Crystal & Space group & Case & Method & Remark & Result & experiment \\
\hline
Pt$_{9}$Zr$_{2}$Y & P4/mmm, No. 123 & - & HSE06 & - & mean density of states in a window of roughly ±0.4 eV centred on E$_{F}$ 0.282 states/eV per atom & - \\
CeSr$_{2}$O$_{4}$ & Pbam, No. 55 & (100) face, 12.1 Å film & sX-LDA & - & calculated minimum direct energy gap 3.393 eV & - \\
In$_{3}$Mg$_{2}$Ca$_{3}$ & Immm, No. 71 & (010) face, 9.8 Å film & r2SCAN & - & mean density of states in a window of roughly ±0.2 eV centred on E$_{F}$ 0.454 states/eV per atom & - \\
Sn$_{2}$CaTe$_{3}$ & P$\bar{3}$m1, No. 164 & - & PBEsol & - & orientationally averaged effective hole mass (harmonic average) 0.120 m₀; shear modulus (VRH average) 26.23 GPa; Young's modulus (Voigt–Reuss–Hill average) 65.75 GPa; elastic modulus C$_{11}$ 76.85 GPa; elastic modulus C$_{12}$ 20.74 GPa & - \\
FeMnGe & Pmmn, No. 59 & (010) face, 3.8 Å film & mBEEF & - & net magnetic moment μ 2.22 Bohr magnetons per atom & - \\
PdTi$_{2}$ & - & (101)-oriented film, about 12 Å thick & r2SCAN & - & work function 3.25 eV & - \\
InSiTe$_{3}$ & C2/m, No. 12 & 2D sheet, 1 layer & HSE06+D3 & - & calculated energy gap 1.49 eV & - \\
VW$_{3}$S$_{6}$Se$_{2}$ & Imm2, No. 44 & substitutional P impurity at the S site ($\mathrm{P_{S}}$) (next to 3 W), 1 in 12 & r2SCAN+D3(BJ) & - & cell parameter a 3.216 angstrom; b lattice parameter 24.59 angstrom; unit cell dimension c 5.563 angstrom; mean dopant-site bond length (CN = 3) 2.395 angstrom; change in average atomic volume -0.139 % & - \\
GaAgGeSe$_{4}$ & I$\bar{4}$, No. 82 & neutral vacant Ag site ($\mathrm{Va_{Ag}}$), 56-atom cell, from the pure elements & PBEsol+D3(BJ) & doubtful: it includes the strain energy of another functional's geometry & E$_{f}$ 1.25 eV & - \\
Ba$_{2}$As$_{5}$P & Cm, No. 8 & - & rVV10 & doubtful: it includes the strain energy of another functional's geometry & ΔE$_{f}$ -0.62 eV per atom & - \\
CsICl$_{6}$ & R$\bar{3}$m, No. 166 & - & SCAN & doubtful & conduction-band effective mass 0.86 m₀ & - \\
Al$_{2}$Fe$_{3}$ & Fdd2, No. 43 & - & PBEsol & - & cell parameter a 8.559 angstrom; b lattice parameter 12.26 angstrom; unit cell dimension c 4.605 angstrom; calculated density 6.089 g/cc; mean nearest-neighbour (NN) spacing 2.438 angstrom; shortest interatomic contact 2.423 angstrom & - \\
NbHf$_{3}$VC$_{5}$ & Imm2, No. 44 & (010) face, 4.5 Å film & HSE06 & doubtful: it includes the strain energy of another functional's geometry & surface energy 1.76 J/m2 & - \\
RuLa$_{2}$BaO$_{6}$ & R$\bar{3}$, No. 148 & neutral H interstitial defect ($\mathrm{H_{i}}$), 40-atom cell & r2SCAN & - & total spin moment per cell 7 Bohr magnetons; largest local magnetic moment (spin contribution) 1.318 Bohr magnetons & - \\
Al$_{2}$GaN$_{3}$ & Cc, No. 9 & (010) face, 9.4 Å film & r2SCAN & - & calculated minimum direct energy gap 2.893 eV & Al2GaN3 (alloy, P63mc): band gap 4.87 eV (film, optical transmittance and reflectance) \\
Zr3O & R-3c & H substituting for O, 1 in 8 & MACE-MPA-0 (machine-learned potential) & - & substitution energy E$_{sub}$ 5.28 eV & - \\